AlY7N8 in Cm; GGA-PBEsol; calculated lowest direct band-gap energy E_dir: 1.490 eV
L21 AlRu2Nb; LAK; volume per atom: 15.0 Å^3/atom; vs measured: volume = 14.43 Å³/atom (diffraction)
β-Si3N4 in P6_3/m, (11-20) biaxial strain, ε_∥ = +2.25%, ε_⊥ = 0; PBE+D3(BJ); CBM effective mass: 0.50 m_e; vs measured: Si3N4 (amorphous): electron mass = 0.5 m_e (film, approximate value)
Al4P3As in Cm, biaxially strained by +2.4% in the (001) plane; GGA-PBE; longest center-to-vertex distance in the P coordination polyhedron: 2.429 Å; out-of-plane strain normal to (001): -1.860 %
SrCaSn2O6 in Fm-3m, at 2.5 GPa; GGA-PBEsol (remark: doubtful); hole effective mass (harmonic mean over directions): 0.980 m_e
PtTe2, two-dimensional (2D) nanosheet; PET-OMat-S (machine-learned potential); in-plane ⟨Y_2D⟩: 53.13 N/m
Hf2SrCaO6 in Pmm2; r²SCAN; CBM effective mass: 0.64 m_e
tetragonal BiOCl, under uniaxial strain of +4.5% in the [110] direction; PBE+D3(BJ); ⟨ε_⊥⟩: -1.498 %
HfZnO3 in R3c; GGA-PBE; CBM effective mass: 0.40 m_e
Hg5ZnTe6 in P31m; GGA-PBEsol; enthalpy of formation: -0.20 eV atom⁻¹
GeSe, two-dimensional (2D) nanosheet, constrained to the GeS lattice; HSEsol; VBM depth below vacuum: 3.72 eV
Ge3Si7 in Cm, +2.4% uniaxial strain along [100]; GGA-PBE; hole effective mass (harmonic mean over directions): 0.174 m_e; energy difference ΔE with respect to the unstrained lattice: 5.520 meV/atom; uniaxial stress (+ tensile, − compressive): 3.446 GPa
Cu3TeS3Cl in R3m, biaxially strained by -1.6% in the (0001) plane; GGA-PBE; calculated band gap E_g: 0.85 eV
HgZnSTe in P4/mmm; MACE-MPA-0 (machine-learned potential); enthalpy of formation: -0.04 eV atom⁻¹
Au2FI in Amm2; PBE+D3(BJ); volume per atom: 21.3 Å^3/atom
W2SSe3 in P3m1; LDA (remark: doubtful: it includes the strain energy of another functional's geometry); enthalpy of formation: -0.70 eV atom⁻¹
NbGaC2 in P6_3mc, constrained to the GaVC2 lattice; GGA-PBEsol; mean nearest-neighbor separation: 1.965 Å; average Nb-site bond length (4 nearest neighbors): 1.983 Å
Mn2CaSe4 in Fd-3m; GGA-PBE; lattice parameter a: 11.23 Å; ρ_calc: 4.369 g cm⁻³; mean nearest-neighbor separation: 2.644 Å
SnMgLi2 in P4/mmm; GGA-PBE; enthalpy of formation: -0.28 eV atom⁻¹
Cs2Pb2H3Br3 in Pmm2; SevenNet-l3i5 (machine-learned potential) (remark: doubtful: it relaxed to a cell whose proportions differ from the given one's by over 8%); lowest zone-center optical phonon frequency (negative if imaginary): -360.2 1/cm
SnCdNSb in P3m1; PET-OMat-S (machine-learned potential); enthalpy of formation: 0.35 eV atom⁻¹
3R-TaS2, under 1 GPa; rev-vdW-DF2 (remark: without LO-TO splitting); maximum zone-center phonon frequency (no LO-TO splitting): 397 1/cm; vs measured: TaS2 (2H, P63/mmc) at ambient pressure: highest zone-centre phonon = 400 cm⁻¹ (Raman spectroscopy)
W3MoSe8 in Pmm2; rev-vdW-DF2; hole effective mass (harmonic mean over directions): 0.936 m_e
Ni4Nb in I4/m; GGA-PBEsol; density of states within about 0.2 eV of the Fermi energy: 1.094 states/eV per atom
NbPbCaKO6 in F-43m; MACE-MPA-0 (machine-learned potential); enthalpy of formation: -2.13 eV atom⁻¹
Zn2MgS3 in P3m1, biaxially strained by +1% in the (0001) plane; LDA (remark: without LO-TO splitting); maximum zone-center phonon frequency (no LO-TO splitting): 385 1/cm
Ba2ZrPbO6 in P4/mmm; AM05; CBM effective mass: 0.19 m_e
ZrHf2Y in P-6m2; PET-MAD-S 1.6 (machine-learned potential); lowest zone-center optical phonon frequency (negative if imaginary): 55.71 1/cm
In3GaSe4 in I422, -1.2% biaxial strain in the (110) plane; GGA-PBEsol; out-of-plane strain normal to (110): 0.847 %
SnAuScLi in F-43m; WC; density of states within about 0.2 eV of the Fermi energy: 0.557 states/eV per atom; average electron speed at the Fermi level: 4.063 10⁵ m/s
cubic CsO4Cl; r²SCAN; volume per atom: 20.2 Å^3/atom; vs measured: volume = 21.01 Å³/atom (diffraction)
NbTaP2 in Imm2, biaxially strained by -2.4% in the (010) plane; GGA-PBE; energy difference ΔE with respect to the unstrained lattice: 19.01 meV/atom; mean in-plane stress σ_∥ (positive = tensile): -7.866 GPa